Computed values

compound	symmetry	method	remark	highest phonon wavenumber at q = 0 (without LO–TO splitting) [1/cm]	experiment
rock-salt zinc oxide	Fm3̄m	PBE+D3(BJ)	without LO-TO splitting	235	ZnO (P63mc): highest zone-centre phonon 551.7 cm⁻¹ (single crystal, 10 K, inelastic neutron scattering)
TaNS	P2₁/c	SevenNet-0 (machine-learned potential)	without LO-TO splitting	632	-
indium gallium aluminum antimonide (In₃GaAl₂Sb₆)	Cm	PET-OMAD-S+D3(BJ) (machine-learned potential)	without LO-TO splitting	315	-
1T-CrTe2	P-3m1	rVV10	without LO-TO splitting	217	-